Relaxed structures from a DFT study of interstitial As in LiTaO3 (R3c)

They can include metastable forms and reference structures, such as a clean host or a free molecule. Learned potentials proposed many of the starting structures, and made any amorphous part.

A periodic cell (AsLi16O48Ta16, charge +5), relaxed in r2SCAN with forces of up to 0.13 eV/Å left:
81
Lattice="5.1374 -8.8982 0 -5.1374 -8.8982 0 -5.1374 -2.9661 -9.201" pbc="T T T"
Ta -5.177 -14.736 -8.517
Ta -7.623 -10.352 -8.519
Ta -5.067 -5.888 -8.52
Ta -2.546 -10.404 -8.373
O -4.155 -16.131 -7.556
O -1.629 -14.984 -7.609
O -4.074 -7.211 -7.554
O -4.451 -4.339 -7.567
O -4.143 -19.45 -7.496
O -6.761 -14.984 -7.468
O -4.473 -13.269 -7.501
O -6.667 -11.673 -7.511
O -4.202 -10.547 -7.462
O -6.982 -8.819 -7.507
O -1.883 -8.838 -7.451
O -1.547 -11.699 -7.401
Li -7.701 -13.302 -6.97
Li -2.536 -13.339 -6.972
Li -5.069 -8.821 -6.975
Li 0.029 -8.881 -6.831
Ta -2.624 -16.228 -6.43
Ta -5.134 -11.849 -6.246
Ta 0.148 -11.797 -6.239
Ta -2.534 -7.449 -6.225
O -3.469 -17.483 -5.2
O -3.12 -14.748 -5.235
O -0.754 -13.39 -5.152
O -6.121 -13.209 -5.238
O -3.44 -12.028 -5.244
O -5.799 -10.297 -5.217
O -0.525 -10.311 -5.215
O -3.591 -8.701 -5.225
O -0.938 -7.575 -5.186
O -5.947 -7.308 -5.15
O -3.486 -5.904 -5.16
O -3.408 -3.175 -5.222
Li -2.616 -19.211 -4.622
Li -5.078 -14.848 -4.642
Li -2.457 -10.3 -4.619
As 0.034 -14.808 -4.326
Li -2.581 -16.253 -3.869
Ta -2.634 -13.208 -3.936
Ta -5.131 -9.01 -3.924
Ta 0.038 -8.863 -3.878
Ta -2.4 -4.377 -3.894
O -1.424 -14.695 -3.081
O 0.867 -13.639 -3.077
O -4.511 -7.204 -3.079
O -1.878 -11.763 -2.954
O -1.643 -17.862 -2.927
O -4.132 -13.525 -2.899
O -4.12 -10.17 -2.895
O 1.069 -10.171 -2.932
O -1.6 -9.063 -2.928
O 0.802 -7.334 -2.929
O -1.504 -5.744 -2.922
O -1.888 -2.904 -2.891
Li 0.042 -11.815 -2.385
Li -2.524 -7.369 -2.38
Li 0.042 -2.942 -2.161
Li 2.59 -7.46 -1.802
Ta -2.52 -10.323 -1.589
Ta 2.582 -10.342 -1.562
Ta 0.075 -5.933 -1.569
Ta 0.021 -14.805 -1.417
O -0.545 -4.377 -0.654
O -0.885 -1.669 -0.661
O -0.954 -16.15 -0.557
O -0.674 -13.265 -0.623
O 1.559 -11.666 -0.641
O -3.524 -11.644 -0.642
O -0.889 -10.525 -0.604
O -3.168 -8.772 -0.646
O -0.952 -7.231 -0.613
O 1.71 -6.164 -0.579
O -3.443 -6.053 -0.603
O 1.986 -8.829 -0.54
Li -2.465 -4.349 -0.172
Li 0.054 -8.852 -0.071
Li -5.074 -8.929 -0.02
Li 2.526 -4.421 -0.007

A periodic cell (AsLi38O114Ta38, charge +5), relaxed in r2SCAN with forces of up to 0.12 eV/Å left:
191
Lattice="7.706 10.3812 4.6005 12.8434 -1.483 -4.6005 -5.1374 11.8642 -4.6005" pbc="T T T"
O 8.372 8.984 -7.546
O 6.167 10.552 -7.542
O 8.605 11.79 -7.535
Li 5.141 8.915 -6.885
Li 10.279 8.87 -6.825
Li 7.684 13.274 -6.42
Ta 10.21 5.934 -6.232
Ta 2.567 10.391 -6.161
Ta 7.725 10.395 -6.19
Ta 10.274 14.828 -6.035
O 11.988 5.714 -5.293
O 11.95 0.262 -5.186
O 12.23 2.982 -5.213
O 9.283 4.616 -5.204
O 6.784 5.701 -5.214
O 4.508 7.471 -5.218
O 9.648 7.455 -5.226
O 1.578 9.074 -5.197
O 6.722 9.077 -5.225
O 11.838 9.07 -5.221
O -0.931 10.191 -5.199
O 4.224 10.178 -5.217
O 9.36 10.169 -5.234
O 1.93 11.937 -5.235
O 7.082 11.908 -5.188
O 12.19 11.943 -5.248
O 4.127 13.51 -5.22
O 9.278 13.487 -5.205
O 6.808 14.598 -5.214
O 11.933 14.658 -5.228
O 9.597 16.364 -5.238
O 11.828 17.942 -5.245
Li 10.24 2.961 -4.618
Li 2.587 7.404 -4.648
Li 7.716 7.394 -4.601
Li 12.854 7.463 -4.597
Li 0.05 11.85 -4.571
Li 5.132 11.859 -4.564
Li 10.286 11.838 -4.535
Li 7.676 16.319 -4.541
Li 12.861 16.337 -4.538
Ta 12.723 4.545 -3.963
Ta 10.279 0.008 -3.871
Li 12.803 1.5 -3.889
Ta 7.704 4.436 -3.871
Ta 0.003 8.904 -3.865
Ta 5.188 8.924 -3.918
Ta 10.306 8.894 -3.887
Ta -2.581 13.196 -3.946
Ta 12.868 13.323 -3.855
Ta 2.556 13.351 -3.866
Ta 10.283 17.834 -3.86
Ta 15.407 17.835 -3.895
Ta 7.673 13.341 -3.783
O 13.945 3.06 -3.101
O -1.966 15.006 -3.095
O 3.227 5.986 -2.953
O 8.667 -0.179 -2.899
O 5.767 1.509 -2.895
O 11.045 1.535 -2.925
O 3.563 3.118 -2.95
O 8.748 3.114 -2.927
O 6.049 4.245 -2.878
O 11.227 4.25 -2.911
O 13.506 5.947 -2.937
O 8.344 5.966 -2.912
O 1.005 7.566 -2.881
O 6.149 7.587 -2.933
O 11.283 7.555 -2.937
O -1.641 8.686 -2.919
O 3.511 8.693 -2.897
O 8.628 8.684 -2.914
O 13.752 8.668 -2.934
O 0.629 10.446 -2.912
O 5.772 10.445 -2.919
O 10.918 10.422 -2.922
O 16.043 10.409 -2.906
O -1.607 12.039 -2.887
O 3.557 12.036 -2.913
O 8.704 12.017 -2.896
O 13.85 12.011 -2.911
O 0.894 13.133 -2.931
O 11.2 13.132 -2.93
O 16.315 13.139 -2.923
O 6.035 13.159 -2.881
O 3.191 14.898 -2.938
O 8.359 14.879 -2.902
O 13.485 14.879 -2.928
O 0.955 16.472 -2.932
O 6.143 16.482 -2.925
O 11.285 16.489 -2.932
O 16.413 16.482 -2.918
O 3.467 17.594 -2.944
O 8.633 17.595 -2.925
O 13.781 17.602 -2.916
O 10.933 19.351 -2.927
Li -0.047 5.96 -2.444
Li 5.157 5.971 -2.432
Li 7.728 1.468 -2.269
Li 15.399 5.942 -2.289
Li 2.566 10.412 -2.277
Li 7.706 10.398 -2.274
Li 12.848 10.366 -2.288
Li 0.003 14.821 -2.298
Li 5.115 14.849 -2.306
Li 10.289 14.835 -2.277
Li 15.378 14.826 -2.263
Li 7.726 19.266 -2.268
Li 10.261 5.94 -2.231
Ta 5.152 2.872 -1.667
Ta 2.635 7.476 -1.667
Ta 10.277 2.937 -1.565
Ta 7.741 7.45 -1.634
Ta 12.849 7.383 -1.589
Ta 17.961 7.431 -1.567
Ta 0.031 11.879 -1.553
Ta 5.109 11.851 -1.555
Ta 10.292 11.858 -1.574
Ta 15.428 11.858 -1.566
Ta 2.508 16.33 -1.609
Ta 7.706 16.333 -1.574
Ta 12.855 16.328 -1.592
Ta 5.169 20.723 -1.623
O 1.882 0.104 -0.664
O 6.665 6.033 -0.672
O 4.102 1.642 -0.619
O 6.729 2.786 -0.604
O 1.727 3.045 -0.56
O 4.183 4.446 -0.58
O 9.657 4.481 -0.623
O 1.76 5.85 -0.574
O 11.828 6.093 -0.626
O 4.228 7.197 -0.625
O 9.338 7.191 -0.625
O 14.496 7.201 -0.634
O 1.923 8.883 -0.6
O 7.06 8.924 -0.603
O 12.203 8.927 -0.621
O 17.374 8.972 -0.615
O 4.105 10.525 -0.624
O 9.265 10.546 -0.618
O 14.421 10.537 -0.606
O 1.649 11.646 -0.605
O 11.935 11.645 -0.614
O 6.764 11.652 -0.607
O 17.089 11.652 -0.631
O 4.465 13.398 -0.621
O 9.642 13.398 -0.638
O 14.776 13.379 -0.596
O 1.555 14.996 -0.628
O 6.683 15.011 -0.625
O 11.841 14.996 -0.638
O 4.192 16.134 -0.641
O 9.357 16.115 -0.634
O 1.929 17.86 -0.626
O 7.075 17.866 -0.617
O 4.134 19.465 -0.622
O 1.643 20.551 -0.627
Li 7.711 13.37 -0.192
Li 7.742 4.412 -0.008
Li 5.122 8.94 0.022
Li 10.258 8.894 -0.002
Li 15.416 8.897 0.035
Li 20.492 8.897 -0.033
Li 2.561 13.338 0.04
Li 12.832 13.342 -0.048
Li 5.149 17.836 -0.009
As 2.569 4.441 0.256
Ta 5.263 5.999 0.643
Ta 5.047 14.904 0.634
Ta 10.26 5.913 0.718
Ta 12.84 10.317 0.676
Ta 2.564 10.364 0.74
Ta 7.701 10.359 0.705
Ta 10.306 14.84 0.676
O 3.38 5.618 1.501
O 6.081 13.496 1.639
O 8.606 14.663 1.616
O 5.777 7.436 1.693
O 10.916 7.464 1.691
O 3.585 9.043 1.681
O 8.713 9.069 1.682
O 13.87 9.056 1.679
O 6.062 10.162 1.686
O 11.207 10.166 1.676
O 8.381 11.92 1.687
O 5.763 16.352 1.669
Li 10.306 11.831 2.172
Li 5.079 11.834 2.308
Li 7.734 7.43 2.364
Ta 7.596 13.393 2.751

A periodic cell (AsLi16O48Ta16, charge +5), relaxed in r2SCAN with forces of up to 0.20 eV/Å left:
81
Lattice="5.1374 -8.8982 0 -5.1374 -8.8982 0 -5.1374 -2.9661 -9.201" pbc="T T T"
As -2.572 -13.31 -8.572
Ta -5.239 -14.883 -8.528
Ta -7.708 -10.339 -8.457
Ta -2.593 -10.21 -8.524
Ta -5.009 -5.937 -8.528
O -1.792 -14.684 -7.611
O -4.14 -13.299 -7.6
O -1.768 -11.951 -7.604
O -4.229 -19.504 -7.505
O -4.153 -16.077 -7.497
O -6.803 -14.966 -7.497
O -6.642 -11.643 -7.503
O -4.171 -10.552 -7.497
O -7.099 -8.763 -7.512
O -1.885 -8.807 -7.506
O -4.15 -7.248 -7.503
O -4.517 -4.392 -7.509
Li -5.103 -17.803 -6.919
Li -7.674 -13.251 -6.935
Li -5.194 -8.855 -6.93
Ta -2.627 -16.263 -6.156
Li -2.571 -13.285 -6.235
Ta 0.02 -11.881 -6.153
Ta -5.101 -11.781 -6.153
Ta -2.567 -7.374 -6.195
O -6.128 -13.16 -5.277
O -0.661 -10.3 -5.284
O -6.055 -7.566 -5.275
O -3.585 -17.584 -5.224
Li -7.707 -10.34 -5.232
O -5.764 -10.292 -5.215
O -3.542 -8.712 -5.217
O -0.928 -7.552 -5.214
O -3.24 -5.868 -5.214
O -3.498 -3.152 -5.212
O -3.176 -14.745 -5.132
O -1.016 -13.121 -5.132
O -3.511 -12.056 -5.122
Li -0.053 -14.781 -4.603
Li -5.102 -14.749 -4.598
Li -2.547 -10.388 -4.599
Ta -5.056 -8.818 -3.955
Ta -0.072 -8.808 -3.953
Ta -2.576 -4.502 -3.955
Ta -2.568 -13.308 -3.74
O -1.671 -17.849 -2.969
O 0.923 -10.259 -2.975
O -1.81 -2.917 -2.969
O 0.992 -13.506 -2.88
O -4.171 -10.126 -2.884
O -1.671 -9.065 -2.93
O 0.62 -7.387 -2.89
O -4.468 -7.306 -2.93
O -1.553 -5.76 -2.93
O -1.539 -14.618 -2.83
O -4.214 -13.542 -2.83
O -1.94 -11.765 -2.831
Li -2.599 -16.169 -2.393
Li -0.058 -11.899 -2.4
Li -5.033 -11.842 -2.395
Li -2.563 -7.374 -2.243
Ta 2.574 -10.343 -2.095
Ta 0.064 -14.866 -1.592
Ta -2.542 -10.254 -1.591
Ta -0.092 -5.913 -1.591
O -0.975 -16.115 -0.561
O -0.574 -13.228 -0.634
O -3.637 -11.628 -0.639
O -3.213 -8.783 -0.6
O -1.023 -7.234 -0.6
O 1.642 -6.18 -0.634
O -3.465 -6.105 -0.593
O -0.656 -4.385 -0.565
O 1.722 -11.53 -0.5
O -0.944 -10.526 -0.547
O 4.017 -10.48 -0.501
O 1.96 -9.021 -0.496
Li -2.565 -13.311 -0.256
Li -5.086 -8.835 -0.001
Li -0.046 -8.827 -0.019
Li -2.57 -4.46 -0.009

A periodic cell (AsLi16O48Ta16, atomic moments summing to 0.7 μB), relaxed in r2SCAN with forces of up to 0.11 eV/Å left:
81
Lattice="5.1374 -8.8982 0 -5.1374 -8.8982 0 -5.1374 -2.9661 -9.201" pbc="T T T"
Li -5.097 -20.694 -9.154
Li -2.615 -7.461 -9.117
Ta -5.118 -5.943 -8.712
Ta -2.736 -10.415 -8.571
Ta -5.246 -14.853 -8.52
Ta -7.712 -10.364 -8.474
As -2.648 -12.886 -7.733
O -1.518 -15.26 -7.585
O -4.679 -13.25 -7.568
O -4.165 -19.475 -7.472
O -4.153 -16.099 -7.527
O -6.836 -14.991 -7.501
O -6.75 -11.712 -7.523
O -1.366 -11.387 -7.487
O -4.356 -10.484 -7.518
O -7.071 -8.883 -7.485
O -2.055 -8.812 -7.538
O -4.16 -7.162 -7.523
O -4.593 -4.438 -7.503
Li -0.11 -8.931 -6.927
Li -5.174 -8.811 -6.914
Li -2.606 -4.445 -6.852
Ta -2.608 -16.287 -6.211
Ta -5.22 -11.789 -6.153
Ta -2.598 -7.437 -6.2
Li -5.179 -5.922 -6.175
Ta 0.03 -11.864 -6.145
O -0.946 -7.615 -5.26
O -3.571 -17.622 -5.217
O -3.226 -14.779 -5.221
O -6.178 -13.144 -5.194
O -3.561 -12 -5.2
O -5.87 -10.284 -5.19
O -0.652 -10.337 -5.178
O -3.624 -8.715 -5.21
O -6.052 -7.503 -5.211
O -3.342 -5.865 -5.23
O -3.454 -3.118 -5.213
O -0.891 -13.244 -5.146
Li -2.599 -10.351 -4.594
Li -0.031 -5.916 -4.609
Li 2.531 -10.349 -4.446
Li 0.016 -14.776 -4.118
Ta -2.595 -13.324 -3.942
Ta -5.189 -8.851 -3.881
Ta -0.007 -8.889 -3.917
Ta -2.614 -4.398 -3.851
O -4.235 -13.519 -2.971
O -1.946 -11.773 -2.989
O 0.589 -7.276 -3.036
O -1.62 -5.757 -2.952
O -1.671 -17.977 -2.905
O -1.6 -14.617 -2.892
O 0.888 -13.542 -2.862
O -4.17 -10.179 -2.939
O 0.98 -10.173 -2.907
O -1.668 -9.056 -2.934
O -4.54 -7.332 -2.879
O -2.028 -2.879 -2.867
Li -2.632 -16.282 -2.381
Li -5.216 -11.83 -2.445
Li -0.012 -11.817 -2.317
Li -2.598 -7.38 -2.264
Ta -2.579 -10.341 -1.653
Ta -0.024 -5.936 -1.663
Ta -0.064 -14.84 -1.514
Ta 2.49 -10.244 -1.458
O 1.67 -8.563 -0.974
O -0.7 -4.352 -0.754
O -3.528 -11.733 -0.677
O -0.958 -10.588 -0.666
O -1.05 -7.212 -0.665
O -0.859 -1.611 -0.694
O -1.074 -16.168 -0.626
O -0.741 -13.305 -0.578
O 1.49 -11.666 -0.626
O -3.227 -8.844 -0.637
O -3.554 -6.106 -0.567
O 1.572 -6.044 -0.625
Li 2.548 -13.312 0
Li -0.14 -8.873 -0.029

A periodic cell (AsLi16O48Ta16, charge +5), relaxed in HSE06 with forces of up to 0.17 eV/Å left:
81
Lattice="5.1374 -8.8982 0 -5.1374 -8.8982 0 -5.1374 -2.9661 -9.201" pbc="T T T"
Ta -5.185 -14.734 -8.514
Ta -7.622 -10.351 -8.516
Ta -5.068 -5.889 -8.52
Ta -2.543 -10.407 -8.374
O -1.622 -14.991 -7.608
O -4.076 -7.2 -7.552
O -4.464 -4.343 -7.567
O -4.134 -19.464 -7.493
O -4.15 -16.116 -7.547
O -6.753 -14.992 -7.464
O -4.488 -13.271 -7.498
O -6.662 -11.658 -7.506
O -4.19 -10.561 -7.462
O -6.996 -8.819 -7.501
O -1.544 -11.685 -7.396
O -1.903 -8.839 -7.448
Li -7.702 -13.302 -6.988
Li -2.538 -13.339 -6.99
Li -5.069 -8.828 -6.995
Li 0.024 -8.886 -6.841
Ta -2.625 -16.221 -6.431
Ta -5.131 -11.849 -6.247
Ta 0.153 -11.801 -6.239
Ta -2.542 -7.454 -6.222
O -3.462 -17.465 -5.193
O -3.109 -14.753 -5.231
O -6.124 -13.196 -5.234
O -3.447 -12.043 -5.241
O -5.782 -10.296 -5.213
O -0.508 -10.318 -5.213
O -3.594 -8.692 -5.223
O -0.952 -7.586 -5.186
O -3.414 -3.181 -5.224
O -0.743 -13.394 -5.138
O -5.946 -7.294 -5.13
O -3.492 -5.91 -5.143
Li -5.082 -14.854 -4.653
Li -2.614 -19.209 -4.633
Li -2.454 -10.303 -4.629
As 0.037 -14.806 -4.314
Li -2.584 -16.251 -3.876
Ta -2.631 -13.213 -3.938
Ta -5.134 -9.002 -3.925
Ta 0.041 -8.864 -3.879
Ta -2.402 -4.379 -3.898
O -1.412 -14.684 -3.077
O 0.87 -13.644 -3.073
O -4.516 -7.197 -3.075
O -1.895 -11.768 -2.954
O -1.633 -17.871 -2.925
O -4.115 -13.537 -2.898
O 1.07 -10.156 -2.928
O -4.121 -10.145 -2.891
O -1.586 -9.074 -2.927
O 0.784 -7.337 -2.926
O -1.503 -5.728 -2.921
O -1.912 -2.913 -2.889
Li 0.036 -11.81 -2.396
Li -2.514 -7.372 -2.39
Li 0.038 -2.943 -2.173
Li 2.587 -7.468 -1.805
Ta -2.522 -10.322 -1.591
Ta 2.579 -10.345 -1.56
Ta 0.076 -5.933 -1.568
Ta 0.023 -14.803 -1.414
O -0.531 -4.378 -0.654
O -0.896 -1.681 -0.662
O -0.954 -16.136 -0.554
O -0.659 -13.267 -0.618
O 1.556 -11.65 -0.635
O -3.528 -11.63 -0.642
O -0.902 -10.535 -0.598
O -3.149 -8.776 -0.643
O -0.954 -7.214 -0.606
O 1.699 -6.173 -0.578
O -3.453 -6.062 -0.6
O 2 -8.832 -0.536
Li -2.464 -4.347 -0.186
Li 0.053 -8.853 -0.082
Li -5.071 -8.935 -0.035
Li 2.524 -4.424 -0.02

A periodic cell (AsLi16O48Ta16, charge +5), relaxed in DD-RSH-CAM with forces of up to 0.11 eV/Å left:
81
Lattice="5.1374 -8.8982 0 -5.1374 -8.8982 0 -5.1374 -2.9661 -9.201" pbc="T T T"
Ta -5.188 -14.736 -8.511
Ta -7.62 -10.347 -8.512
Ta -5.068 -5.889 -8.524
Ta -2.541 -10.409 -8.37
O -1.612 -15.003 -7.603
O -4.07 -7.188 -7.554
O -4.478 -4.345 -7.567
O -4.122 -19.482 -7.488
O -4.141 -16.094 -7.537
O -6.749 -15.003 -7.461
O -4.511 -13.271 -7.494
O -6.649 -11.636 -7.502
O -4.178 -10.581 -7.458
O -7.011 -8.819 -7.495
O -1.536 -11.673 -7.394
O -1.927 -8.841 -7.443
Li -7.698 -13.297 -7.011
Li -2.542 -13.336 -7.012
Li -5.066 -8.835 -7.021
Li 0.02 -8.887 -6.851
Ta -2.626 -16.219 -6.429
Ta -5.131 -11.847 -6.24
Ta 0.158 -11.803 -6.24
Ta -2.547 -7.457 -6.223
O -3.464 -17.449 -5.182
O -3.097 -14.754 -5.225
O -6.136 -13.18 -5.228
O -3.453 -12.063 -5.239
O -5.76 -10.294 -5.207
O -0.488 -10.321 -5.212
O -3.602 -8.682 -5.228
O -0.965 -7.601 -5.184
O -3.417 -3.194 -5.227
O -0.736 -13.394 -5.126
O -5.947 -7.289 -5.113
O -3.495 -5.919 -5.133
Li -5.088 -14.857 -4.666
Li -2.611 -19.208 -4.644
Li -2.451 -10.305 -4.639
As 0.038 -14.805 -4.311
Li -2.588 -16.248 -3.878
Ta -2.632 -13.215 -3.933
Ta -5.131 -8.997 -3.922
Ta 0.042 -8.866 -3.882
Ta -2.406 -4.378 -3.894
O -1.398 -14.672 -3.083
O 0.872 -13.66 -3.077
O -4.53 -7.191 -3.077
O -1.912 -11.766 -2.952
O -1.627 -17.883 -2.926
O -4.101 -13.556 -2.89
O -4.11 -10.115 -2.882
O 1.078 -10.141 -2.925
O -1.572 -9.09 -2.921
O 0.766 -7.338 -2.926
O -1.495 -5.715 -2.919
O -1.938 -2.917 -2.882
Li 0.032 -11.806 -2.409
Li -2.507 -7.372 -2.402
Li 0.037 -2.941 -2.179
Li 2.582 -7.476 -1.805
Ta -2.523 -10.321 -1.591
Ta 2.578 -10.348 -1.559
Ta 0.077 -5.93 -1.568
Ta 0.024 -14.804 -1.415
O -0.516 -4.378 -0.655
O -0.905 -1.696 -0.66
O -0.965 -16.121 -0.554
O -0.639 -13.271 -0.611
O -3.538 -11.614 -0.641
O 1.548 -11.631 -0.628
O -0.913 -10.551 -0.593
O -3.126 -8.777 -0.634
O -0.96 -7.196 -0.602
O 1.69 -6.191 -0.577
O -3.464 -6.076 -0.593
O 2.016 -8.833 -0.535
Li -2.464 -4.343 -0.199
Li 0.053 -8.853 -0.097
Li -5.068 -8.938 -0.05
Li 2.52 -4.426 -0.033
